DFT results

MS2 predicts that NbMoSn2S8 (space group Pmm2) (remark: doubtful: it includes the strain energy of another functional's geometry) has a formation energy of -0.45 eV/atom.
DFT (LDA) gives TaNbMo2Ni12 (space group Pmm2) a lattice constant a of 4.962 Å, a lattice constant b of 8.314 Å, a lattice constant c of 4.408 Å, a density of 10.69 g/cm³, a mean distance to the nearest neighbour of 2.455 Å and a shortest distance from Ta to its first shell of neighbours of 2.482 Å.
PBE+D3(BJ) predicts that MgCu2 (space group I4/mmm) (+3% strain along [100], no Poisson relaxation) (remark: doubtful) has an energy relative to the unstrained cell of 3.224 meV/atom.
DFT (LDA) gives LuSi2TaO8 (space group I-4m2) (remark: without LO-TO splitting) a highest zone-center phonon of 1073 cm-1.
DFT-PBEsol gives IrNiGe2 (space group Pmn21) (under biaxial strain of +1% in the (001) plane) a volume of 14.5 Å³/atom.
PBE+D3(BJ) predicts that ZrPtSe4 (space group P2/c) ((100) biaxial strain, ε_∥ = +1%, ε_⊥ = 0) (remark: without LO-TO splitting) has a highest zone-center phonon of 254 cm-1.
DFT-PBEsol predicts that La2FeAlO6 (space group R-3) (under biaxial strain of +0.8% in the (0001) plane) (remark: doubtful: the run may have ended in a false, metastable or unconverged electronic or spin state) has a magnetic moment of 0.10 μB/atom.
DFT-PBEsol gives hexagonal close-packed technetium (+2.4% strain along [1-100], no Poisson relaxation) a computed band gap of 0.00 eV. Measurements on unstrained Tc (P63/mmc) find a band gap of 0 eV (a metal, no gap).
DFT-PBEsol gives Ba2LaAsO6 (space group C2/m) (on the lattice of Ba2LaSbO6) (remark: doubtful) a hole mass (harmonic mean over directions) of 1.593 m_e.
PET-OMAD-S (machine-learned potential) gives Ni2Cu3 (space group I4/mmm) a volume of 10.8 Å³/atom.
DFT-r2SCAN gives palladium silicide (Pd2Si) (space group P-62m) (-2.4% strain applied along the [1-100] axis) a lattice constant a of 6.377 Å, a lattice constant c of 3.549 Å, a density of 9.434 g/cm³, a mean distance to the nearest neighbour of 2.444 Å, a shortest distance from Pd to its first shell of neighbours of 2.387 Å and a longest distance from Pd to its first shell of neighbours of 2.865 Å. Experiment gives unstrained Pd2Si (C22 type, P-62m) a = 6.49, c = 3.45 Å. Experiment gives unstrained Pd2Si (P-62m) a density of 9.59 g/cm³.
rev-vdW-DF2 gives CdPbAsCl (space group P3m1) (at p = 4.5 GPa) a density of states within about 0.2 eV of the Fermi level of 0.193 states/eV per atom.
HSEsol gives a sheet of CrCl3 (on the lattice of CrBr3) an electron affinity of 5.17 eV.
DFT-PBE predicts that Si5Ge3Sn2 (space group R3m) (under biaxial strain of +0.75% in the (0001) plane) has a volume of 24.6 Å³/atom.
MACE-MPA-0 (machine-learned potential) predicts that PdNi3Ge2Si2 (space group Pm) has a shear modulus (Hill average) of 59.69 GPa and a Young's modulus (Hill average) of 156.8 GPa.
DFT (LDA) gives In4AlAsSb4 (space group R-3m) a formation energy of -0.02 eV/atom.